Computed values

Compound	Symmetry	Case	Theory	Calculated smallest direct gap [eV]	lab value
α-lead(II) oxide	P4/nmm, no. 129	-	PBE0@PBE	3.911	smallest direct gap = 2.84 eV (300 K, optical absorption)
PbMgSe2	R-3m	(11-20) surface, 4.1 Å film	HSE06@PBE	3.231	-